Calculated properties

CuBC₄N₄ (P4̄3m), Cl replacing Cu, sublattice concentration 1/4 / hybrid DFT (HSE06) (remark: doubtful) / calculated largest eigenvalue gap in the neighborhood of the Fermi level: 3.622 eV / calculated occupied-unoccupied gap: 3.622 eV
AlRhZrMg (F4̄3m) / hybrid DFT (HSE06) / calculated largest eigenvalue gap in the neighborhood of the Fermi level: 0.924 eV / calculated occupied-unoccupied gap: 0.924 eV
InGa2AsSb2 (Imm2), Si substituting for As, 11.1% Si / hybrid DFT (HSE06) / calculated largest eigenvalue gap in the neighborhood of the Fermi level: 0.641 eV / calculated occupied-unoccupied gap: 0.000 eV
CuLaCaTe₃ (Cmcm), Li replacing Cu, sublattice concentration 1/6 / vdW-DF-C09 / calculated largest eigenvalue gap in the neighborhood of the Fermi level: 0.763 eV / calculated occupied-unoccupied gap: 0.763 eV
CdHgZn2Te4 (R3m), Mg substituting for Zn (site 2 of 2), 1 in 8 / hybrid DFT (HSE06) / calculated largest eigenvalue gap in the neighborhood of the Fermi level: 1.095 eV / calculated occupied-unoccupied gap: 1.095 eV
Ga₂InB₂As₅ (R3m), Al replacing B (site 2 of 2), sublattice concentration 1/8 / HISS / calculated largest eigenvalue gap in the neighborhood of the Fermi level: 0.424 eV / calculated occupied-unoccupied gap: 0.424 eV
PdCaF₄ (I4/mcm), Bi replacing Ca, sublattice concentration 1/4 / mBEEF / calculated largest eigenvalue gap in the neighborhood of the Fermi level: 1.169 eV / calculated occupied-unoccupied gap: 0.000 eV
W₂GaCuO₈ (C2/c), F replacing O (next to 1 Cu and 2 W), sublattice concentration 1/32 / DFT-PBEsol (remark: doubtful: the moment doesn't fit the electron count, so bands are partly filled on this k-mesh) / calculated largest eigenvalue gap in the neighborhood of the Fermi level: 0.741 eV / calculated occupied-unoccupied gap: 0.000 eV
Cd₄MgS₃Se₂ (Cm), Hg replacing Cd (site 4 of 4), sublattice concentration 1/16 / evGW@r2SCAN / calculated largest eigenvalue gap in the neighborhood of the Fermi level: 2.206 eV / calculated occupied-unoccupied gap: 2.206 eV
AlGa₅Sb₆ (Pmm2), neutral O at an interstitial site, supercell of 24 atoms / hybrid DFT (HSE06) / calculated largest eigenvalue gap in the neighborhood of the Fermi level: 0.882 eV / calculated occupied-unoccupied gap: 0.882 eV
RbCsBr₂F₂ (I4mm), K replacing Rb, sublattice concentration 1/5 / DD-r2SCANH / calculated largest eigenvalue gap in the neighborhood of the Fermi level: 5.766 eV / calculated occupied-unoccupied gap: 5.766 eV
LaVO4 (I41/a), Cl substituting for O, 12.5% Cl / TASK (remark: doubtful) / calculated largest eigenvalue gap in the neighborhood of the Fermi level: 2.544 eV; vs measured: undoped LaVO4 (monoclinic monazite, P21/c): band gap = 3.5 eV (powder)